In experiments on unstrained PtS (P42/mmc), the volume is 18.36 Å³/atom (diffraction).
Q: What does revTPSS give for cooperite (platinum(II) sulfide) ([100] axis strained uniaxially by -0.5%)?
A: The V/N is 18.5 Å3/atom.

Task: estimate the CHGNet 0.3.0 (machine-learned potential) result for monoclinic Ga₄PSb₃ (No. 8) (-1.6% (001) biaxial strain).
Answer: V/N 26.8 Å3/atom

In experiments on BaO2 (I4/mmm), the volume is 16.52 Å³/atom (diffraction).
Task: estimate the PBEsol result for orthorhombic barium peroxide (No. 63).
Answer: V/N 19.9 Å3/atom

Task: estimate the r2SCAN result for tetragonal Sc₂YMgO (No. 123).
Answer: V/N 19.5 Å3/atom